First-principles data

Compound	Symmetry	Theory	Result	lab value
NaAl(PO₄)F	C2/c	r2SCAN	cell volume per atom 10.2 A^3/atom	volume = 10.22 Å³/atom (diffraction)
ytterbium nickel hydride YbNi₂H₇	P6/mmm	r2SCAN	cell volume per atom 6.8 A^3/atom	-
lithium zinc indium selenide LiZn₂InSe₄	I4̄2m	G0W0 from r²SCAN	computed difference between the direct and fundamental G0W0 band gaps without excitonic effects 0.00 eV	-
xenotime YPO₄	I4₁/amd	PBE	net magnetic moment μ 0.00 μB per atom	-
K₂SnO₂F₂	I4/mmm	an optimally tuned hybrid with spin-orbit coupling	computed energy band gap 4.51 eV	-
potassium thorium chloride K₂ThCl₆	P2₁/c	r²SCAN+rVV10	cell volume per atom 31.2 A^3/atom	-
cesium potassium silver antimonide CsK₂Ag₃Sb₂	R3̄m	r²SCAN+rVV10	crystallographic density D_x 5.09 g/cm³; formation energy ΔE_cp relative to the most competing phases -20 meV per atom; atomisation energy per atom 2.64 eV atom⁻¹	-
Mn2V3O8	R-3	r²SCAN+U	E_f -2.29 eV atom⁻¹	-